Calculated properties

| Formula | Symmetry | Case | Method | Remark | Calculated band gap [eV] | experiment |
|---|---|---|---|---|---|---|
| Al3GaNAs3 | R3m | - | AM05 | - | 0.00 | - |
| BeCN2 | I-4m2 | - | GW (G0W0 from HSE06) | - | 6.68 | - |
| In2BiSbTe6 | Pm | - | rev-vdW-DF2 | doubtful: the gap is so narrow that the bands may be crossed or inverted | 0.03 | - |
| M-TaYO4 | C2/c | at a pressure of 3 GPa | HSE06 hybrid DFT | - | 5.74 | TaYO4 (C2/c) at ambient pressure: optical gap = 5.0 eV (single crystal, absorption edge from Tauc plots of polarized transmittance) |